| formula | space group | system | method | remark | result | experiment |
|---|---|---|---|---|---|---|
| In2AlSb3 | I-4m2 | +1% biaxial strain in the (001) plane | rev-vdW-DF2 | without LO-TO splitting | highest zone-center phonon frequency 290 cm-1 | - |
| rhombohedral S2 Tl1 Y1 | R-3m | - | DFT-r2SCAN | - | volume 26.2 Å³/atom | - |
| trigonal Mo1 N6 Ti2 V3 | P3m1 | at 5 GPa | DFT-PBEsol | - | density of states within about 0.4 eV of the Fermi level 0.671 states/eV per atom | - |
| Y2Mn2AlSb | Amm2 | - | DFT-PBE | - | net magnetic moment 0.89 μB/atom | - |
| cubic Al1 Cs1 Se2 | Fd-3m | - | DFT-PBE | - | mean electron effective mass 0.17 m_e | - |
| Al4AsP3 | P-43m | - | DFT-PBEsol | doubtful | mean electronic relative permittivity 8.606; long-wavelength refractive index (mean over directions) 2.934 | - |
| In2GaSb3 | Cc | -1% biaxial strain in the (010) plane | DFT-r2SCAN | - | lattice constant a 13.43 Å; lattice constant b 7.882 Å; lattice constant c 8.610 Å; density 5.658 g/cm³; mean distance to the nearest neighbour 2.704 Å; shortest distance from Sb to its first shell of neighbours 2.640 Å | - |
| monoclinic O9 Pb3 Ti2 Zr1 | Pm | uniaxial [001] strain of +1.6% | DFT-PBEsol | - | volume 13.3 Å³/atom | - |
| monoclinic Cd2 Se3 Te1 Zn2 | Pm | - | DFT-HSE06 | - | calculated band gap 1.77 eV | - |
| GaSbSe2Te | - | sheet | DFT-PBEsol | doubtful | electron affinity 5.21 eV | - |
| hexagonal Mo1 S4 Ta1 | P-6m2 | -2% equibiaxial strain in (0001) | PBE+D3(BJ) | - | volume 17.4 Å³/atom | - |
| orthorhombic tantalum pentoxide | Pmmn | - | DFT-r2SCAN | - | calculated smallest direct gap 3.515 eV | Ta2O5 (Amm2): band gap = 4.0 eV (powder, diffuse reflectance) |
| CuPt-ordered Ga$_{2}$PAs | R3m | - | MACE-MPA-0+D3(BJ) (machine-learned potential) | - | elastic constant C44 36.61 GPa; Poisson's ratio (Hill average) 0.285; Vickers hardness (empirical estimate) 6.134 GPa; longitudinal speed of sound in a polycrystal 5.337 km/s; transverse speed of sound in a polycrystal 2.929 km/s; elastic Debye temperature 349.6 K | - |
| Ag2LiCl2Br | P3m1 | +1.5% biaxial strain in the (0001) plane | DFT-PBEsol | - | volume 20.3 Å³/atom | - |
| tetragonal Hf2 O8 Si1 Sn1 | I-4m2 | +1% equibiaxial strain in (001) | DFT-PBEsol | - | volume 12.1 Å³/atom | - |
| cubic barium zirconate | Pm-3m | R3m symmetry prior to optimization | DFT-PBEsol | - | shear modulus (Hill average) 98.95 GPa; Young's modulus (Hill average) 246.8 GPa; elastic constant C11 322.2 GPa; elastic constant C12 83.16 GPa; elastic constant C44 87.19 GPa | shear modulus = 103 GPa (cubic perovskite), Young's modulus = 243 GPa |